formula  symmetry  method  result  lab value
gadolinium oxyhydroxide (GdO(OH))  Pmn2₁  r²SCAN+rVV10  largest atom-resolved magnetic moment 6.87 μB; saturation magnetisation μ_0M_s 0.00 T; lowest energy among non-FM spin configurations, referenced to FM -4 meV per magnetic atom  -
ScMgNi2  Fm-3m  r²SCAN  volume 15 Å3/atom  -
HfZr intermetallic  Pmmm  r²SCAN  magnetic moment per atom 0.0 μ_B/atom  -
CuGaGeS4  I-4  HSE  calculated band gap 2.8 eV  -
Ba6N3Te  P63/m  r²SCAN  magnetic moment per atom 0.0 μ_B/atom  -
BaSiN₂  Cmce  PBEsol, at 300 K with vibrations  finite-temperature volume V at 300 K (DFT-PBEsol, vibrations included) 15.11 Å3/atom  volume = 15.09 Å³/atom (150 K, diffraction)
titanium molybdenum antimonide (Ti₅MoSb₂)  I4/mcm  r²SCAN  volume 18 Å3/atom  -
P3O4F5  Cm  HSE  calculated E_g (direct) 6.98 eV  -